compound	symmetry	system	measured	theory	remark	calculated band gap [eV]
Al$_{3}$InP$_{4}$	P$\bar{4}$3m	-	-	HSEsol	-	2.3
Bi$_{2}$TeSe	P3m1	on the lattice of Sb2TeSe	-	r2SCAN+rVV10	-	0.2
Hf$_{4}$Se$_{7}$Te	Pm	-	-	rev-vdW-DF2	-	0.0
Dion–Jacobson RbLaTa$_{2}$O$_{7}$	-	+1% biaxial strain in the (110) plane	unstrained RbLaTa2O7 (P4/mmm): band gap = 3.88 eV (powder, diffuse reflectance)	r²SCAN	-	2.8
InNiPdSn	P3m1	-	-	GGA-PBE	-	0.0
Pt$_{6}$ZnAl	P4/mmm	-	-	GGA-PBE	-	0.0
YAlSi$_{2}$O$_{7}$	C2	on the lattice of YScSi2O7	-	HSE	-	5.8
Ti$_{2}$N$_{2}$FBr	-	ultrathin sheet, +1.5% biaxial strain in its plane	-	HSE	-	1.6
SnSi$_{4}$CGe$_{4}$	R3m	at 4 GPa	-	GGA-PBE	-	0.0
ilmenite-type MgGeO$_{3}$	-	at 3 GPa	MgGeO3 (Pbca) at ambient pressure: optical gap = 5.68 eV (polycrystal, 295 K, diffuse reflectance)	GGA-PBEsol	-	4.1
willemite-II Si$_{3}$N$_{4}$	I$\bar{4}$3d	+3% biaxial strain in the (111) plane	unstrained Si3N4 (amorphous): band gap = 5.0 eV (approximate value)	GGA-PBE	-	3.5
Ag3BrI2	P-3m1	-	-	WC	-	0.8
GeBi$_{4}$Te$_{7}$	P$\bar{3}$m1	+1% biaxial strain in the (0001) plane	unstrained GeBi4Te7 (P-3m1): band gap = 0.22 eV (0 K, intrinsic conductivity against temperature)	HSE06@PBE	doubtful: the step to a band edge, which was taken from another method's bands, may not hold here	0.6
SnGe$_{5}$Si$_{10}$	P1	-2.4% uniaxial strain along [010]	-	HSE06@PBE	doubtful: the k-points may have missed a band edge, or a crossing of bands	0.8
Al5P2As2Sb	R3m	-	-	DFT-LDA	-	0.3
HfZr$_{3}$O$_{8}$	Amm2	+1.5% uniaxial strain along [100]	-	HSE06@PBE	-	6.1